Computed values

When In<sub>2</sub>Au<sub>3</sub>Tb (P6<sub>3</sub>/mmc) is calculated with PBEsol, the volume is 20.6 Å3/atom. We ran PBEsol on Sc3BN (R-3m) and found that its net magnetization is 0.00 μ_B/atom. We ran r²SCAN+U on PdNiO<sub>2</sub> (Pmmm) (temperature: 300) (remark: without scattering by electrons) and found that its r2SCAN+U Boltzmann-transport lattice thermal conductivity κ<sub>l</sub> along the highest-κ direction at 300 K is 114.06 W/m·K, its orientation-averaged κ<sub>ph</sub> at 300 K with all elements monoisotopic (Boltzmann transport, r2SCAN with a Hubbard U correction) is 109.41 W/m·K, its κ<sub>L</sub> along a at 300 K (BTE, r2SCAN+U) is 114.06 W/m·K, its r2SCAN+U phonon thermal conductivity in the b direction at 300 K from the Boltzmann transport equation is 88.68 W/m·K and its κ<sub>L</sub> along c at 300 K (r2SCAN+U, phonon BTE) is 85.46 W/m·K. When Mo<sub>2</sub>WZrO<sub>8</sub> (Cmc2<sub>1</sub>) is calculated with HSE06, the net magnetization is 0.00 μ_B/atom. We ran r²SCAN+rVV10 on MgBi<sub>4</sub>S<sub>7</sub> (P-3m1) and found that its bulk modulus K is 38 GPa. When TaTiBaNaO<sub>6</sub> (R3m) is calculated with DD-r²SCANH with spin-orbit coupling, the minimum direct energy gap less the fundamental gap with the dielectric-dependent hybrid DD-r²SCANH is 0.00 eV. When Sn<sub>2</sub>CuCo<sub>2</sub>Hf<sub>2</sub>Li (R3m) is calculated with r2SCAN, the mass density is 10.69 g/cm³ and the cohesion energy is 4.57 eV/atom. We ran Boltzmann equation in r²SCAN+U on Cu<sub>3</sub>AgO<sub>2</sub> (Ibam) (temperature: 300) and found that its r2SCAN+U BTE lattice thermal conductivity κ<sub>lat</sub> at 300 K, averaged over x, y and z is 1.64 W/m·K, its lattice thermal conductivity along the least conductive direction at 300 K (BTE, r2SCAN+U) is 1.56 W/m·K, its r2SCAN+U Boltzmann-transport phonon thermal conductivity anisotropy factor (highest/lowest direction) at T = 300 K is 1.08, its average frequency-normalised phonon broadening at 300 K from r2SCAN+U Boltzmann transport calculations is 5.91 % and its relative contribution of phonon coherences to the lattice thermal conductivity at 300 K (BTE, r2SCAN+U) is 19.36 %. When Al<sub>3</sub>Ga<sub>5</sub>O<sub>12</sub> (P1) (temperature: 300) is calculated with Boltzmann equation in r²SCAN, the average lattice thermal conductivity at 300 K from the Boltzmann transport equation with r2SCAN is 17.07 W/m·K, the lowest directional κ<sub>L</sub> at 300 K (r2SCAN) is 14.3 W/m·K, the max-to-min anisotropy ratio of the phonon thermal conductivity at 300 K from r²SCAN BTE calculations is 1.42, the mean fractional phonon linewidth at T = 300 K from r²SCAN Boltzmann transport calculations is 1.02 % and the relative coherence contribution to the lattice thermal conductivity at 300 K (BTE, r2SCAN) is 2.53 %. We ran HSE06 on Pb2UO2(PO4)2 (P-1) and found that its volume is 15.9 Å3/atom. In the lab, it shows a volume of 15.32 Å³/atom (diffraction). When O′3-Ni<sub>2</sub>Na<sub>3</sub>SbO<sub>6</sub> is calculated with r²SCAN+U, the bulk modulus K is 119 GPa. We ran r2SCAN on SnGe4Si3 (I-42m) (temperature: 300) and found that its lattice thermal conductivity along the most conductive direction at 300 K (BTE, r2SCAN) is 40.86 W/m·K, its isotope-pure κ<sub>ph</sub> at T = 300 K, averaged over directions (BTE, r2SCAN) is 46.42 W/m·K, its four-phonon (4ph) share of scattering among the phonons responsible for heat transport at 300 K from the Peierls–Boltzmann equation in r2SCAN is 8.0 %, its phonon MFP at 50% of cumulative κ<sub>L</sub> at 300 K from the Boltzmann transport equation with r2SCAN is 485.5 nm, its BTE-calculated LTC along the a axis at 300 K using r2SCAN is 40.86 W/m·K and its b-axis lattice thermal conductivity at 300 K from the Boltzmann transport equation with r2SCAN is 40.86 W/m·K. We ran r2SCAN on V<sub>2</sub>Nb<sub>3</sub>Al<sub>10</sub>Li<sub>5</sub>N<sub>20</sub> (P2<sub>1</sub>) and found that its mass density is 3.62 g/cm³. We ran PBEsol on PdLi<sub>2</sub>O<sub>2</sub> (Immm) and found that its shear modulus is 47 GPa and its tensile modulus is 121 GPa. When K<sub>2</sub>SiS<sub>4</sub> (P-1) is calculated with HSE06, the computed minimum direct energy gap is 3.92 eV. We ran r²SCAN+rVV10 on tetragonal gold gallium telluride AuGa5Te8 (P-42m, tetragonal) and found that its E<sub>form</sub> is -0.34 eV/atom.